A (001) slab of Ir₈Ni₃ [C2/m, No. 12] (thickness t = 9.3 Å) was studied in DFT (r2SCAN), where its electron work function equals 4.67 eV.
Vanadium incorporated on the Ti sublattice in Hf₅TiN₆ [P-6m2, No. 187] (sublattice concentration 1/4) was studied in PET-MAD-S 1.6 (machine-learned potential), where its energy of substitution equals 1.56 eV.
Al incorporated on the Ge sublattice (Al(Ge)) in a sheet of germanium selenide (x_Al = 11.1%) was studied in DFT (PBEsol) (remark: doubtful), where its electron work function equals 3.60 eV.
In experiments on BaCuSeF (P4/nmm), the ionisation energy is 5.17 eV (film, XPS/UPS). The (100) surface of BaCuSeF [P4/nmm] (6.2 Å film) was studied in HISS+SOC, where its ionization potential (IP) equals 4.12 eV.
Within DFT (PBEsol), a (101) slab of Ba₃Ni₂O₆ [I4/mmm, No. 139] (thickness t = 3.8 Å) is found to have a net magnetic moment μ of 0.22 Bohr magnetons per atom.
S incorporated on the Te sublattice (S(Te)) (6-fold site) in Sb₈Te₃ [C2/m, No. 12] (sublattice concentration 1/9) was studied in SevenNet-l3i5 (machine-learned potential) (remark: doubtful: it includes the strain energy of another functional's geometry), where its energy of substitution equals 0.05 eV.
Within r²SCAN-L, a (10-10) slab of Y₃CuAl₃Ge₂ [P-62m, No. 189] (thickness t = 18.1 Å) is found to have an electron work function of 2.92 eV.
Rh substituting for Mg (4-fold site) in Mg3Nb6O11 [P-3m1] (1 in 6) was studied in SOGGA, where its energy of substitution equals 6.47 eV.
Within MACE-MPA-0 (machine-learned potential), the (110) surface of Co2GaAl [Fm-3m] (4.0 Å film) is found to have an E_surf of 1.86 J/m2.
Within rev-vdW-DF2, Hf2Ge [I4/mcm] is found to have a density of states within about 0.4 eV of the Fermi energy of 0.432 states/eV per atom.
V2Ni10AsP [I4/mmm] was studied in HSE12 (remark: doubtful: it includes the strain energy of another functional's geometry), where its mixing energy relative to VNi₅As and VNi₅P in the P4/mmm structure equals -1.289 meV atom⁻¹.
A (101) slab of delta′-dititanium nitride (thickness t = 14.9 Å) was studied in DFT (r2SCAN), where its electron work function equals 2.80 eV.
Within DFT (LDA), InSnSb [P6₃mc, No. 186] is found to have a density of states within about 0.2 eV of the Fermi energy of 0.413 states/eV per atom.
Within r²SCAN+SOC, Ta incorporated on the Y sublattice (Ta(Y)) (12-fold site) in Y₄RuIr [C2/c, No. 15] (sublattice concentration 1/16) (remark: doubtful: it includes the strain energy of another functional's geometry) is found to have an energy of substitution of 1.16 eV.
Within hybrid DFT (HSE06), Y2VO5 [C2/c] is found to have a theoretical energy gap between occupied and unoccupied states of 2.777 eV and a largest local magnetic moment (spin contribution) of 0.769 Bohr magnetons.
Within DFT (r2SCAN), O incorporated on the B sublattice (O(B)) in dichromium boride [I4/mcm, No. 140] (x_O = 25%) is found to have a density of states within about 0.4 eV of the Fermi energy of 0.827 states/eV per atom.